Calculated properties

Experiment gives AlNi2Zr (Fm-3m) a = 6.123 Å (Cu2MnAl type). L21 AlNi2Zr was studied in rev-vdW-DF2, where its a-axis length equals 6.097 Å. Experiment gives AgK2S4V (Fddd) a = 5.807, b = 12.939, c = 22.296 Å (diffraction, on the paper's own axes). AgK2S4V [Fddd] was studied in SCAN, where its a-axis length equals 5.759 Å, its lattice parameter b equals 12.947 Å and its cell length c equals 22.181 Å. Measurements on F3KMn (Pm-3m) find a = 4.19 Å (perovskite, cubic or pseudocubic perovskite cell). Within B3LYP, cubic perovskite F3KMn is found to have an a-axis length of 4.233 Å. Measurements on SrBi2Nb2O9 (Cmc21) find a = 25, b = 5.506, c = 5.506 Å (diffraction, on the paper's own axes). Within rev-vdW-DF2, SrBi2Nb2O9 [Cmc21] is found to have an a-axis length of 24.940 Å, a lattice parameter b of 5.571 Å and a cell length c of 5.577 Å.